Computed values

KSnH (potassium tin hydride) in P2_1/m, no. 11
functional: HSE06
theoretical direct gap E_g^dir: 0.89 eV
theoretical E_gap with SO coupling: 0.85 eV
theoretical smallest direct gap including spin–orbit coupling (SOC): 0.85 eV

lithium dihydrogen arsenate (LiH2AsO4) in Pna2_1, no. 33
functional: GW (G₀W₀@r2SCAN)
theoretical direct gap E_g^dir: 8.07 eV
Z factor at the valence band edge: 0.80
quasiparticle weight at the conduction band minimum: 0.86
theoretical E_gap with SO coupling: 8.07 eV
theoretical smallest direct gap including spin–orbit coupling (SOC): 8.07 eV

Br5Cl2Cs3Ge2 in I4/mmm, no. 139
functional: HSE06
theoretical direct gap E_g^dir: 1.41 eV
theoretical E_gap with SO coupling: 1.34 eV

Cs2NaVF6 (cesium sodium vanadium fluoride) in C2/m, no. 12
functional: HSE06
theoretical direct gap E_g^dir: 3.66 eV

Cs4Ca3Cl10 in I4/mmm
functional: HSE06
theoretical direct gap E_g^dir: 6.81 eV
theoretical E_gap with SO coupling: 6.64 eV

NaLi2NpCl6 in R3
functional: r2SCAN+U
theoretical direct gap E_g^dir: 2.88 eV
theoretical E_gap with SO coupling: 2.82 eV

LaHPo in P-6m2
functional: r2SCAN
theoretical direct gap E_g^dir: 2.17 eV
theoretical E_gap with SO coupling: 1.34 eV

NaAuBr4·2H2O in Pnma, no. 62
functional: HSE06
theoretical direct gap E_g^dir: 1.90 eV
theoretical E_gap with SO coupling: 1.87 eV
theoretical smallest direct gap including spin–orbit coupling (SOC): 1.88 eV

Y3ScSe6 (yttrium scandium selenide) in R-3, no. 148
functional: HSE06
theoretical direct gap E_g^dir: 2.98 eV
theoretical E_gap with SO coupling: 2.80 eV
theoretical smallest direct gap including spin–orbit coupling (SOC): 2.85 eV

K4Fe3F12 (potassium iron fluoride) in C2/m, no. 12
functional: HSE06
theoretical direct gap E_g^dir: 4.29 eV

Cs2RbBiCl6 (cesium rubidium bismuth chloride) in P2_1/c, no. 14
functional: HSE06
theoretical direct gap E_g^dir: 5.06 eV
theoretical E_gap with SO coupling: 3.89 eV
theoretical smallest direct gap including spin–orbit coupling (SOC): 3.91 eV

C12H18BrN4O3Re in P-1, no. 2
functional: HSE06
theoretical direct gap E_g^dir: 4.86 eV
theoretical E_gap with SO coupling: 4.75 eV
theoretical smallest direct gap including spin–orbit coupling (SOC): 4.76 eV

Cs3RuF6 in C2/m
functional: HSE06
theoretical direct gap E_g^dir: 2.79 eV

Br6Fr2KSb in Fm-3m, no. 225
functional: HSE06
theoretical direct gap E_g^dir: 3.60 eV
theoretical E_gap with SO coupling: 3.47 eV
theoretical smallest direct gap including spin–orbit coupling (SOC): 3.47 eV

In2Li2S6Si in Cc, no. 9
functional: HSE06
theoretical direct gap E_g^dir: 3.26 eV
theoretical E_gap with SO coupling: 3.26 eV
observed: band gap 3.61 eV (powder)

Ba2MnS3 in Pnma
functional: HSE06
theoretical direct gap E_g^dir: 2.78 eV